Computed values

[HSE06@PBE] PbZnO2 (space group P4mm, no. 99), uniaxial [110] strain of +0.8%: calculated minimum vertical band gap = 3.047 eV
[HSE06@PBE] ZrHf2Ge3N8 (space group P1, no. 1): calculated minimum vertical band gap = 3.511 eV
[PBE0@PBE] ordered GaSe0.5S0.5 (space group R3m, no. 160), +2.25% shear deformation between [1-100] and [0001]: calculated minimum vertical band gap = 2.506 eV
[GW (G₀W₀@PBE)] AlN (space group F-43m), -1.6% biaxial strain in the (110) plane: calculated minimum vertical band gap = 5.731 eV; vs measured: AlN (F-43m): smallest direct gap 5.93 eV (film, spectroscopic ellipsometry)
[DFT-PBEsol] cubic strontium difluoride (space group Fm-3m, no. 225), (110)-plane biaxial strain: +1%: calculated minimum vertical band gap = 6.918 eV
[DFT-PBE] α-cristobalite silicon(IV) oxide, pressurized to 6 GPa: calculated minimum vertical band gap = 5.656 eV; vs measured: SiO2 (P42/mnm) at ambient pressure: optical gap 8.75 eV (single crystal, 290 K, optical absorption threshold)
[DFT-r2SCAN] Ti2PbBaO6 (space group Imm2, no. 44), (001)-plane biaxial strain: -1%: calculated minimum vertical band gap = 2.843 eV
[DFT-PBEsol] Zn2Ga3AlO8 (space group R-3m), -0.75% biaxial strain in the (0001) plane: calculated minimum vertical band gap = 2.991 eV
[RPBE] ScCuS2 (space group P3m1), -1.6% uniaxial strain along [0001]: calculated minimum vertical band gap = 1.546 eV; vs measured: unstrained ScCuS2 (P3m1): smallest direct gap 2.3 eV (optical absorption)
[DFT (LDA)] ordered Sc0.75Al0.25N (space group R-3m, no. 166) (remark: doubtful: the gap is so narrow that the bands may be crossed or inverted): calculated minimum vertical band gap = 1.382 eV
[DFT-PBE] ordered Sn0.25Si0.75O2 (space group C2, no. 5): calculated minimum vertical band gap = 3.443 eV
[DFT-PBE] Nb2LaAgO7 (space group I-4m2, no. 119): calculated minimum vertical band gap = 0.881 eV
[DFT-r2SCAN] LiInHf2O6 (space group R3): calculated minimum vertical band gap = 4.918 eV
[HSE06@PBE] InGa3Al2N6 (space group Pm), +2% uniaxial strain along [010], other dimensions held: calculated minimum vertical band gap = 2.647 eV
[HSE06@PBE] TaLi7O6 (space group R3, no. 146), uniaxial [1-100] strain of +0.75%: calculated minimum vertical band gap = 6.609 eV
[DFT-PBE] Ga2Al3P2As3 (space group Imm2): calculated minimum vertical band gap = 1.373 eV